DFT results

Within LDA, BaCdOSe (space group P63mc) is found to have a formation enthalpy of -1.79 eV/atom.

Within r²SCAN+rVV10, Y₄HfRu (space group P4/mmm) is found to have a mean atomic volume of 26.9 Å^3/atom.

Within DD-PBE0, SnPbGe₄S₂Te₄ (space group Cm) is found to have a computed minimum direct energy gap of 0.786 eV.

Within r²SCAN+rVV10, In2ZrH6 (space group P-3m1) (remark: doubtful) is found to have a density of states within about 0.2 eV of the Fermi energy of 0.190 states/eV per atom.

Within MACE-MPA-0 (machine-learned potential), CdZn4O5 (space group I-4m2) is found to have a lowest ω_opt(Γ) (< 0 if imaginary) of 59.78 cm-1.

Within r²SCAN, Ca₃PtO₄ (space group I4/mmm) (remark: without LO-TO splitting) is found to have a highest-frequency Γ mode without LO–TO splitting of 737 cm-1.

NbSTe (space group P3m1) (keeping the VSTe lattice) was studied in PBEsol, where its density of states within about 0.2 eV of the Fermi energy equals 0.792 states/eV per atom.

BaSr₂NiSi₂O₈ (space group P3̄m1) was studied in r²SCAN, where its lowest ω_opt(Γ) (< 0 if imaginary) equals 65.67 cm-1.

Li₂Sr₂BrCl₅ (space group P1) was studied in r²SCAN+rVV10, where its computed minimum direct energy gap equals 5.518 eV.

Within r²SCAN, ilmenite-type MgGeO3 (space group R-3) (+0.5% uniaxial strain along [0001]) is found to have a mean atomic volume of 9.7 Å^3/atom. As measured, unstrained MgGeO3 (R-3) has a volume of 9.67 Å³/atom (diffraction).

Rb₂K₂SrCa₃Sb₄ (space group Fmm2) was studied in r²SCAN, where its computed VBM–CBM gap equals 1.91 eV.

Within HSE06, CsIn₂ClBr₂ (space group I4/mmm) is found to have a formation enthalpy of -1.18 eV/atom.

As₂SSe₂ (space group R3̄m) ((0001)-plane biaxial strain: -3%) was studied in vdW-DF-cx, where its lowest ω_opt(Γ) (< 0 if imaginary) equals 65.35 cm-1.

Within MACE-MPA-0 (machine-learned potential), Fe₉SnSi₂ (space group Immm) is found to have a polycrystalline transverse sound velocity of 3.027 km/s and a Debye temperature (elastic) of 441.1 K.

LiNiAl₂ (space group Fm3̄m) was studied in PBEsol, where its EPC constant λ equals 0.223 and its electron mean free path (EMFP) at 300 K equals 21.67 nm.

Within PBEsol, Ti₄WCo₅ (space group P4/mmm) is found to have a mean atomic volume of 12.6 Å^3/atom.

PbCd₂Hg₂Se₅ (space group I4̄m2) was studied in PET-OMat-S (machine-learned potential) (remark: without LO-TO splitting), where its highest-frequency Γ mode without LO–TO splitting equals 165 cm-1.

PbSnS₂ (space group Amm2) was studied in r²SCAN+rVV10 (remark: without LO-TO splitting), where its highest-frequency Γ mode without LO–TO splitting equals 270 cm-1.

Within r²SCAN, LaCuSnS₃ (space group P2₁/m) ((001)-plane biaxial strain: +2%) (remark: doubtful: it relaxed to a cell whose proportions differ from the given one's by over 8%) is found to have an ε_s of 18.1.

Within MACE-MPA-0 (machine-learned potential), Pb₄CdS₃Se₂ (space group I4mm) ((110)-plane biaxial strain: +0.75%) (remark: without LO-TO splitting) is found to have a highest-frequency Γ mode without LO–TO splitting of 222 cm-1.

Within r²SCAN, Al₂B₃N₅ (space group Imm2) ((001)-plane biaxial strain: +1%) is found to have a mean atomic volume of 7.7 Å^3/atom.

BeZnTe₂ (space group P4̄m2) (uniaxial [001] strain of -0.75%) was studied in PET-OMAD-S (machine-learned potential), where its mean atomic volume equals 24.9 Å^3/atom.

Cd₅HgS₄Te₂ (space group P3m1) was studied in HSE06, where its formation enthalpy equals -0.56 eV/atom.

Li₃Nb₂VCo₃Al₃ (space group Imm2) was studied in revPBE0, where its G_VRH equals 99.03 GPa, its Hill Young's modulus E_H equals 245.3 GPa, its frequency of the highest optical mode at Γ in the computed cell equals 549.6 cm-1, its mixing energy relative to LiNbCoAl and LiVCoAl in the F4̄3m structure equals 8.715 meV per atom, its ν_VRH equals 0.238 and its aggregate compressional wave velocity V_P equals 7.110 km/s.